* B6O (R-3m), +1.6% uniaxial strain along [1-100]: PBEsol+D3(BJ) mean atomic volume 7.3 Å^3/atom [expt.: unstrained B6O (R-3m): volume = 7.37 Å³/atom (diffraction)]
* BaSrHf2O6 (Fm-3m), +0.5% biaxial strain in the (111) plane: PET-MAD-S 1.6 (machine-learned potential) mean atomic volume 14.4 Å^3/atom
* ordered Sn0.25Si0.75 (#156): r²SCAN mean atomic volume 23.3 Å^3/atom
* LaIr2 (Fd-3m), -4.5% biaxial strain in the (001) plane: PET-OMAD-S (machine-learned potential) mean atomic volume 18.1 Å^3/atom [expt.: unstrained LaIr2 (Fd-3m): volume = 18.92 Å³/atom (diffraction)]
* BiNaO2 (#166): MACE-MPA-0 (machine-learned potential) mean atomic volume 15.7 Å^3/atom [expt.: BiNaO2 (C2/c): volume = 15.60 Å³/atom (diffraction)]
* Si3C2Ge (P3m1): GGA-PBE mean atomic volume 13.2 Å^3/atom
* ScB5N6 (R32): PBE+D3(BJ) mean atomic volume 9.5 Å^3/atom
* HfO4Si (#119): GGA-PBEsol mean atomic volume 11.2 Å^3/atom [expt.: HfO4Si (I41/amd): volume = 10.73 Å³/atom (diffraction)]
* C2Pb5Si3 (#8): GGA-PBE mean atomic volume 24.3 Å^3/atom
* Mo3TaTi2 (#65), under biaxial strain of +1% in the (001) plane: EAM (force field) mean atomic volume 16.8 Å^3/atom
* D019 V3Sn (P63/mmc): GGA-PBEsol mean atomic volume 15.0 Å^3/atom [expt.: volume = 15.99 Å³/atom (diffraction)]
* MgNSbSi (#156), [0001] axis strained uniaxially by -1%: GGA-PBEsol mean atomic volume 19.4 Å^3/atom